Simulation summary

crystal	symmetry	system	method	remark	highest zone-center phonon frequency [cm-1]	lab value
NbRuPtAl	I-4m2	-	GGA-PBEsol	without LO-TO splitting	321	-
ZrNbVN3	P-3m1	-	SevenNet-l3i5 (machine-learned potential)	without LO-TO splitting	894	-
NbN (niobium nitride)	Pm-3m	-	r²SCAN	without LO-TO splitting	517	-
scheelite-type sodium bismuth tungstate	I-4	-	GGA-PBEsol	without LO-TO splitting	898	NaBiW2O8 (alloy, I41/a): highest zone-centre phonon 910 cm⁻¹ (Raman)
Mo3Ag	Immm	-	EAM (force field)	doubtful: it relaxed to a cell whose proportions differ from the given one's by over 8%; without LO-TO splitting	254	-
InGa3PSb3	P3m1	-2% uniaxial strain along [1-100]	PET-OMAD-S (machine-learned potential)	without LO-TO splitting	305	-
VIr	Pmma	-	PET-OMAD-S (machine-learned potential)	without LO-TO splitting	258	-
Cr2Ir	Cmcm	+3.38% shear strain between [100] and [010]	HSE	without LO-TO splitting	315	-